formula & space group & system & method & remark & magnetic moment [μ_B/atom] & measured \\
\hline
trigonal Ta$_{5}$V$_{5}$N$_{12}$ & P321 & - & WC & - & 0.1 & - \\
CoPdNi2 & R3m & - & PBEsol & - & 0.8 & - \\
orthorhombic CoPtPdNi & Pmmm & - & PBEsol & - & 0.8 & - \\
AlB2-type CrB$_{2}$ & - & - & r2SCAN & not the ground state & 0.6 & - \\
monoclinic Li$_{2}$Mn$_{3}$GaO$_{6}$ & C2 & - & PBE+U & - & 0.4 & - \\
rhombohedral CoNi$_{2}$Cu$_{2}$ & R3m & - & LDA & - & 0.4 & - \\
tetragonal FePt$_{2}$Ni & P4/mmm & applied [100]–[001] shear of +1.5% & PBE & - & 1.2 & - \\
trigonal VHfS$_{2}$Se$_{2}$ & P$\bar{3}$m1 & - & LDA & - & 0.2 & - \\
ε-Fe$_{3}$N & - & - & RPBE & - & 1.6 & saturation moment per atom = 1.51 μB (average per Fe atom) \\
BaLaRu2O6 & Fm-3m & - & HSE06 & - & 0.3 & - \\
monoclinic NaCrP$_{2}$S$_{7}$ & C2 & (001)-plane biaxial strain: +2.4% & PBE0 & - & 0.3 & - \\
monoclinic MnSe$_{2}$O$_{6}$ & P2$_{1}$/c & - & r2SCAN & - & 0.3 & - \\
cubic VNiSi & F$\bar{4}$3m & - & WC & - & 0.3 & - \\
cubic Fe & Fd$\bar{3}$m & - & PBE+rVV10L & - & 2.3 & Fe (bcc, Im-3m): saturation moment per atom = 2.2 μB (0 K) \\
SrFeGe2O6 & C2/c & - & PBE+U & - & 0.4 & - \\
CrSBr & Pmmn & at 4 GPa & PBEsol & - & 1.0 & CrSBr (orthorhombic layered van der Waals, Pmmn) at ambient pressure: saturation moment per atom = 0.9167 μB (single crystal, in a saturating field, magnetization) \\
EuScMn4P4 & P2/m & +2.4% uniaxial strain along [010] & PBEsol & - & 1.4 & - \\
tetragonal CrTi$_{5}$ZrN$_{7}$ & I4mm & - & r2SCAN & - & 0.2 & - \\
Hf2TiCrN4 & P2/m & - & HSEsol & - & 0.0 & - \\
B20 MnSi & - & - & r2SCAN & doubtful: the run may have ended in a false, metastable or unconverged electronic or spin state & 0.9 & saturation moment per atom = 0.2 μB (magnetization measurement) \\
cubic ReFe$_{2}$Si & Fm$\bar{3}$m & - & PBE & - & 0.7 & - \\
cubic Mn$_{3}$Ge & Pm$\bar{3}$m & - & r2SCAN & - & 1.8 & Mn3Ge (D0_22, I4/mmm): saturation moment per atom = 0.23 μB (298 K, composition Mn3.4Ge) \\
orthorhombic RuPd$_{2}$Co$_{3}$Si$_{3}$ & Amm2 & - & LDA & - & 0.1 & - \\
trigonal Ti$_{2}$Mo$_{2}$CN$_{3}$ & P3m1 & -1.5% [0001] uniaxial strain & rSCAN & doubtful & 0.2 & - \\
rhombohedral ScRuFe$_{2}$O$_{6}$ & R3 & - & PBE & doubtful & 0.1 & - \\
rhombohedral Fe$_{2}$OS & R3m & - & SCAN & - & 0.0 & - \\
rhombohedral AgCrSSe & R3m & - & LDA+U & - & 0.8 & - \\
monoclinic GdTaO$_{4}$ & P2/c & (001)-plane biaxial strain: +1% & PBEsol & - & 1.2 & unstrained GdTaO4 (C2/c): saturation moment per atom = 1.147 μB (powder, saturating magnetisation at 2 K and 9 T) \\
Heusler MnCo$_{2}$Sb & - & - & PBE & - & 1.5 & - \\
VAsF & Cmmm & - & HSE06 & not the ground state & 0.8 & - \\
rhombohedral LiMnS$_{2}$ & R$\bar{3}$m & -2.25% biaxial strain in (10$\bar{1}$0), no Poisson relaxation & PBE & not the ground state & 1.0 & - \\
tetragonal NiMn & P4/mmm & - & PBE & - & 0.0 & - \\